orthorhombic CaCuBi(0 1 0) surface (space group Pnma), 6.9 Å thick film
functional: DFT-HSE06
calculated electronic band gap: 0.42 eV

rhombohedral Au₄In₃SbO₈ (space group R-3m)
functional: DFT-PBEsol
calculated electronic band gap: 1.33 eV

monoclinic Mn₂Zr₃S₈ (space group C2/m)
functional: GAM
calculated electronic band gap: 0.67 eV

SnGeSe2 (space group P21/m), sheet, 1 layer
functional: DFT-HSE06
calculated electronic band gap: 1.65 eV

tetragonal ScRhAu₂ (space group I-4m2)
functional: r²SCAN+SOC
calculated electronic band gap: 0.00 eV

orthorhombic RbAu₂PSe₄(0 1 0) surface (space group I222), 12.0 Å thick film
functional: DFT-HSE06
calculated electronic band gap: 2.65 eV

triclinic Hf₅Ti₃Ru₂ (space group P1)
functional: DFT-HSE06
calculated electronic band gap: 0.00 eV

orthorhombic Ge₂SeTe (space group Pmc2₁), atomically thin sheet, 2 layers thick
functional: HSE12
remark: doubtful: the cells may differ in a second way, such as a distortion that only some of them made, so their differences needn't come from the stated change
calculated electronic band gap: 1.03 eV

tetragonal MgCd₄O₅ (space group I-4)
functional: HSE03
calculated electronic band gap: 1.41 eV

AuBi, (110) surface slab, approximately 10 Å thick
functional: DFT-PBEsol
calculated electronic band gap: 0.00 eV

rock-salt KBr (space group Fm-3m), (001) surface, 16.4 Å film
functional: WC
calculated electronic band gap: 4.43 eV
experimental value: bulk KBr (Fm-3m): band gap 7.4 eV

GeTe (space group Pnma)
functional: DFT-HSE06
calculated electronic band gap: 0.49 eV
experimental value: GeTe (amorphous): optical gap 0.7 eV (298 K, Tauc extrapolation, optical absorption)

orthorhombic AuAg₂(1 0 0) surface (space group Immm), 10.0 Å thick film
functional: DFT-HSE06
calculated electronic band gap: 0.00 eV

Cd2HgZn2Se5 (space group R3m), (11-20) surface, 4.2 Å film
functional: DFT-r2SCAN
calculated electronic band gap: 2.19 eV

tetragonal Pd₄Au₅(1 0 0) surface (space group I4/mmm), 12.8 Å thick film
functional: DFT-PBEsol
calculated electronic band gap: 0.00 eV

tetragonal aluminum(1 1 0) surface (space group I4/mmm), 4.0 Å thick film
functional: DFT-r2SCAN
calculated electronic band gap: 0.00 eV
experimental value: bulk Al (phase not stated): band gap 0 eV (a metal, no gap)

tetragonal MoSn₅(1 0 0) surface (space group I4/mcm), 3.6 Å thick film
functional: HSEsol
calculated electronic band gap: 0.00 eV

alpha-germanium monoselenide
functional: PBE0
calculated electronic band gap: 2.16 eV
experimental value: band gap 1.08 eV (indirect)

rhombohedral SrCu(11-20) surface (space group R-3m), 6.4 Å thick film
functional: DFT-HSE06
calculated electronic band gap: 0.00 eV

monoclinic Ga₃Al₂As₅ (space group C2/m)
functional: DFT-HSE06
calculated electronic band gap: 0.00 eV
experimental value: Al0.40Ga0.60As (alloy, F-43m): band gap 1.92 eV (film, 296 K, band-edge photoluminescence peak energy, composition by AES)

Au2AgZn, (110) film, about 10 Å thick
functional: HSE03
calculated electronic band gap: 0.00 eV

monoclinic Y₂CBr₂ (space group C2/m)
functional: HSE06+D3
calculated electronic band gap: 1.61 eV

Fe5Co2Ni5 (space group C2/m)
functional: DFT-HSE06
calculated electronic band gap: 0.00 eV

La2InGe (space group Amm2)
functional: HSEsol
calculated electronic band gap: 0.00 eV